Calculated properties

SevenNet-0 (machine-learned potential) gives copper cobalt tin selenide (space group C2, #5) a volume of 23.1 Å³/atom. As measured, Cu2CoSnSe4 (I-42m) has a volume of 22.72 Å³/atom (diffraction). GGA-PBEsol gives ordered W0.5Mo0.5PAs (space group Cm, #8) (+1% axial strain in the [001] direction) a longest distance from W to its first shell of neighbours of 2.590 Å and a mean transverse strain of -0.262 %. PET-OMat-S (machine-learned potential) gives an atomically thin sheet of ordered Cd0.5Zn0.5Cl2 (remark: without LO-TO splitting) a highest zone-center phonon of 239 cm-1. GGA-PBEsol gives CrTi2HfN4 (space group Pmmm) a density of states within about 0.2 eV of the Fermi level of 0.386 states/eV per atom, a spin polarisation near the Fermi level of -5.43 % and a largest spin moment on one atom of 1.782 μB.